[GGA-PBE] Ta4NBr (No. 99): mean atomic volume = 17 Å3/atom
[r²SCAN] Pb4S2SeTe (Pmmm): mean atomic volume = 30 Å3/atom
[PET-MAD-S 1.6 (machine-learned potential)] strontium magnesium selenide SrMgSe2 (No. 166), -0.75% (0001) biaxial strain: mean atomic volume = 25 Å3/atom
[GGA-PBE] Co2Pd5Cu21 (P4/mmm): mean atomic volume = 13 Å3/atom
[PET-OMat-S (machine-learned potential)] Ti3MoN2 (Pc): mean atomic volume = 13 Å3/atom
[PBE+D3] MgCd3Te4 (P3m1): mean atomic volume = 34 Å3/atom
[PET-OMAD-S (machine-learned potential)] selenious anhydride (No. 96): mean atomic volume = 14 Å3/atom; vs experiment: SeO2 (P42/mbc): volume 14.58 Å³/atom (139 K, diffraction)
[MACE-MPA-0 (machine-learned potential)] Co2HfSi2 (I4/mmm), -3% biaxial strain in the (001) plane: mean atomic volume = 13 Å3/atom
[PET-OMAD-S (machine-learned potential)] ordered Si0.5Sn0.5 (No. 194): mean atomic volume = 22 Å3/atom
[r²SCAN] cubic AlBiO3, under 2.5 GPa pressure: mean atomic volume = 10 Å3/atom
[PET-MAD-S 1.6 (machine-learned potential)] Sc4N3F3 (C2), +2% uniaxial strain along [100]: mean atomic volume = 13 Å3/atom
[r²SCAN] InAlPSb (P3m1): mean atomic volume = 27 Å3/atom
[WC] Re3B (Cmcm), at 12 GPa: mean atomic volume = 12 Å3/atom; vs experiment: Re3B (Cmcm) at ambient pressure: volume 12.21 Å³/atom (diffraction)
[optB88-vdW] Sb2SSeTe (No. 160): mean atomic volume = 29 Å3/atom
[MACE-MPA-0 (machine-learned potential)] Pb2InSbO6 (No. 123): mean atomic volume = 14 Å3/atom
[PBE+D3(BJ)] AlGaSe2Te (No. 160): mean atomic volume = 23 Å3/atom
[MACE-MPA-0 (machine-learned potential)] hafnium tantalum molybdenum carbide HfTa2MoC4 (No. 160), -1.5% axial strain in the [1-100] direction: mean atomic volume = 11 Å3/atom
[GGA-PBEsol] TlSr2AsCl2 (No. 187): mean atomic volume = 31 Å3/atom
[GGA-PBEsol] sodium metatantalate (No. 148): mean atomic volume = 13 Å3/atom; vs experiment: NaTaO3 (Pnma): volume 12.54 Å³/atom (diffraction)
[r²SCAN] ScBiO3 (R32): mean atomic volume = 14 Å3/atom; vs experiment: ScBiO3 (C2): volume 13.73 Å³/atom (diffraction)
[r²SCAN+rVV10] fcc iridium: mean atomic volume = 14 Å3/atom; vs experiment: volume 14.15 Å³/atom (diffraction)
[PET-OMat-S (machine-learned potential)] barium lanthanum titanium oxide BaLaTi2O6 (No. 225): mean atomic volume = 13 Å3/atom
[PBE+D3(BJ)] niobium tungsten molybdenum selenide Nb2WMoSe8 (No. 25), -2.25% axial strain in the [001] direction: mean atomic volume = 20 Å3/atom
[PET-OMat-S (machine-learned potential)] zirconium nickel silicide Zr3NiSi4 (No. 6): mean atomic volume = 17 Å3/atom
[GGA-PBEsol] Ti2TaCo3 (Cm), -0.8% uniaxial strain along [001]: mean atomic volume = 13 Å3/atom
[GGA-PBEsol] CuScO2 (P-6m2): mean atomic volume = 12 Å3/atom; vs experiment: CuScO2 (P63/mmc): volume 12.78 Å³/atom (11 K, diffraction)
[GGA-PBE] Al5BN6 (No. 156): mean atomic volume = 10 Å3/atom
[GGA-PBEsol] SiO2 (P6222), +1% biaxial strain in the (0001) plane: mean atomic volume = 14 Å3/atom; vs experiment: unstrained SiO2 (P6222): volume 13.23 Å³/atom (diffraction)
[GGA-PBEsol] scandium indium aluminum nitride Sc3InAl2N6 (No. 156), under 4 GPa pressure: mean atomic volume = 10 Å3/atom
[GGA-PBEsol] antiperovskite Co3SnC: mean atomic volume = 11 Å3/atom
[GGA-PBE] Zn2NBr (No. 62), -1.2% (100) biaxial strain: mean atomic volume = 19 Å3/atom
[r²SCAN] SnSi3O8 (Immm): mean atomic volume = 9 Å3/atom